Crystal  Symmetry  System  Theory  Remark  Result  experimental value
Mo2Au  I4/mmm  at 5 GPa  DFT (r2SCAN)  -  unit-cell edge length a 2.663 Å; c-axis length 13.37 Å; crystallographic density Dx 13.62 g/cm3; mean nearest-neighbour distance 2.663 Å; minimum first-shell coordination distance d_min of Au 2.663 Å; maximum distance from Au to its first-shell neighbors 2.914 Å  -
Co7Ni2Cu  P3m1  -  DFT (PBEsol)  -  unit-cell edge length a 2.455 Å; c-axis length 20.00 Å; crystallographic density Dx 9.438 g/cm3; mean nearest-neighbour distance 2.420 Å; minimum first-shell coordination distance d_min of Cu 2.455 Å; maximum distance from Cu to its first-shell neighbors 2.531 Å  -
Zr2Ti3Ge4  P21/c  (001)-plane biaxial strain: +0.8%  DFT (r2SCAN)  -  unit-cell edge length a 7.005 Å; lattice constant b 6.990 Å; c-axis length 6.761 Å; crystallographic density Dx 6.586 g/cm3; mean nearest-neighbour distance 2.610 Å; minimum first-shell coordination distance d_min of Ge 2.554 Å  -
MoPd4  I4/m  (001)-plane biaxial strain: +3%  DFT (r2SCAN)  -  unit-cell edge length a 6.401 Å; c-axis length 3.704 Å; crystallographic density Dx 11.41 g/cm3; mean nearest-neighbour distance 2.709 Å; minimum first-shell coordination distance d_min of Pd 2.709 Å; maximum distance from Pd to its first-shell neighbors 2.950 Å  -
K2NiF4-type calcium orthogermanate  -  -  hybrid DFT (HSE06)  -  unit-cell edge length a 3.734 Å; c-axis length 11.72 Å; crystallographic density Dx 4.406 g/cm3; mean nearest-neighbour distance 1.987 Å; minimum first-shell coordination distance d_min of Ge 1.867 Å; maximum distance from Ge to its first-shell neighbors 1.885 Å  a = 3.7, c = 11.88 Å (K2NiF4 type, 298 K, X-ray powder diffraction), density = 4.42 g/cm³ (K2NiF4 type, 298 K, X-ray density, X-ray powder diffraction)
Sr2Pd4As3Pb  P-4m2  -  DFT (r2SCAN)  -  unit-cell edge length a 4.460 Å; c-axis length 10.64 Å; crystallographic density Dx 8.102 g/cm3; mean nearest-neighbour distance 2.716 Å; minimum first-shell coordination distance d_min of Pd 2.458 Å; maximum distance from Pd to its first-shell neighbors 2.729 Å  -
Si2H2Cl4  P21/c  under 4 GPa  r²SCAN+rVV10  -  unit-cell edge length a 6.687 Å; lattice constant b 5.886 Å; c-axis length 7.657 Å; crystallographic density Dx 2.292 g/cm3; mean nearest-neighbour distance 1.752 Å; minimum first-shell coordination distance d_min of Cl 2.038 Å  -
Ti3Ni4Ge4  Immm  (001)-plane biaxial strain: -1%  DFT (r2SCAN)  -  unit-cell edge length a 3.740 Å; lattice constant b 6.370 Å; c-axis length 12.49 Å; crystallographic density Dx 7.469 g/cm3; mean nearest-neighbour distance 2.417 Å; minimum first-shell coordination distance d_min of Ti 2.659 Å  -
Ir5Mn  Pm  under 4 GPa  DFT (PBEsol)  doubtful: a label or description may not fit the structure that was computed  unit-cell edge length a 2.698 Å; lattice constant b 4.304 Å; c-axis length 7.108 Å  -
GaAl3P2Sb2  Amm2  -2% uniaxial strain along [001]  hybrid DFT (HSE06)  -  unit-cell edge length a 4.132 Å; lattice constant b 8.264 Å; c-axis length 11.42 Å; crystallographic density Dx 3.884 g/cm3; mean nearest-neighbour distance 2.468 Å; minimum first-shell coordination distance d_min of P 2.420 Å  -
Mg3CrO6  R3  -  DFT (r2SCAN)  -  unit-cell edge length a 5.062 Å; c-axis length 13.41 Å; crystallographic density Dx 3.698 g/cm3; mean nearest-neighbour distance 1.879 Å  -
vacancy-ordered double perovskite cesium platinum iodide  -  (111)-plane biaxial strain: -0.75%  DFT (r2SCAN)  -  unit-cell edge length a 11.53 Å; crystallographic density Dx 5.303 g/cm3; mean nearest-neighbour distance 3.003 Å; minimum first-shell coordination distance d_min of Pt 2.699 Å; maximum distance from Pt to its first-shell neighbors 2.699 Å; out-of-plane strain normal to (111) 0.400 %  unstrained Cs2PtI6 (Fm-3m): a = 11.37 Å (powder)
ordered Mo0.5W0.5N  P-6m2  -  DFT (r2SCAN)  -  unit-cell edge length a 2.861 Å; c-axis length 17.25 Å; crystallographic density Dx 12.54 g/cm3; mean nearest-neighbour distance 2.176 Å; minimum first-shell coordination distance d_min of Mo 2.180 Å; maximum distance from Mo to its first-shell neighbors 2.229 Å  -
BaCdPt  P4/nmm  -  DFT (r2SCAN)  -  unit-cell edge length a 4.525 Å; c-axis length 8.018 Å; crystallographic density Dx 8.997 g/cm3; mean nearest-neighbour distance 3.029 Å; minimum first-shell coordination distance d_min of Pt 2.869 Å; maximum distance from Pt to its first-shell neighbors 2.869 Å  -
FeCuGa2  P4/mmm  uniaxial strain ε = +2.4% along [001]  DFT (PBEsol)  -  unit-cell edge length a 3.900 Å; c-axis length 3.287 Å; crystallographic density Dx 8.594 g/cm3; mean nearest-neighbour distance 2.551 Å; minimum first-shell coordination distance d_min of Fe 2.551 Å; maximum distance from Fe to its first-shell neighbors 2.758 Å  -
CuAg5Sn2  Pm  uniaxial strain ε = -0.5% along [001]  DFT (r2SCAN)  -  unit-cell edge length a 5.113 Å; lattice constant b 4.752 Å; c-axis length 5.947 Å; crystallographic density Dx 9.656 g/cm3; mean nearest-neighbour distance 2.882 Å; minimum first-shell coordination distance d_min of Ag 2.837 Å  -